crystal & space group & system & experimental value & theory & result \\
\hline
cubic NbN & - & - & shear modulus 165 GPa (Voigt average of elastic constants measured by neutron scattering), Young's modulus 400 GPa (sound velocity), C11 608 GPa (295 K, neutron scattering), C12 134 GPa (295 K, neutron scattering), C44 117 GPa (295 K, neutron scattering) & DFT-HSE06 & mean carrier speed at the Fermi energy 10.22 10⁵ m/s; G$_{H}$ 144.9 GPa; VRH Young's modulus 381.5 GPa; C$_{11}$ 731.0 GPa; C$_{12}$ 153.5 GPa; C$_{44}$ 87.81 GPa \\
paraelectric thiourea (CH$_{4}$N$_{2}$S) & - & +1.2% [001] uniaxial strain & - & DFT-r2SCAN & calculated energy gap 3.81 eV \\
MgZn$_{2}$O$_{3}$ & P3m1, No. 156 & -1.2% [11$\bar{2}$0] uniaxial strain & - & DFT-r2SCAN & a 3.253 Å; c-axis length 15.55 Å; mass density 4.774 g/cm3; mean NN distance 1.967 Å; smallest first-neighbour distance of magnesium 1.955 Å; longest Mg bond length in the first coordination shell 1.979 Å \\
ScCr$_{2}$Ge$_{2}$ & I4/mmm, No. 139 & (001)-plane biaxial strain: -1.5% & - & PET-OMat-S (machine-learned potential) & strain energy per atom 4.290 meV per atom; avg. in-plane stress (+ = tension) -2.717 GPa \\
Sc3CoAg2 & Cmmm & +2.4% biaxial strain in the (001) plane, other dimensions held & - & HISS & N(E) within ~0.4 eV of E$_{F}$ 0.530 states/eV per atom; strain energy per atom 13.38 meV per atom; avg. in-plane stress (+ = tension) 4.604 GPa \\
CdZn3S2Se2 & Cmm2 & - & - & DFT-r2SCAN & calculated energy gap 1.81 eV \\
double perovskite La₂ZnIrO₆ & - & at 7.5 GPa & La2ZnIrO6 (P21/c): a = 5.592, b = 5.691 Å (powder, 4 K, neutron Rietveld, on the paper's own axes) & DFT-r2SCAN & a 5.543 Å; cell parameter along the b axis 5.625 Å; c-axis length 9.542 Å; mass density 8.627 g/cm3; mean NN distance 2.082 Å; smallest first-neighbour distance of lanthanum 2.377 Å \\
Ti4PtAl5 & P4/mmm & - & - & TPSS & N(E) within ~0.2 eV of E$_{F}$ 0.727 states/eV per atom \\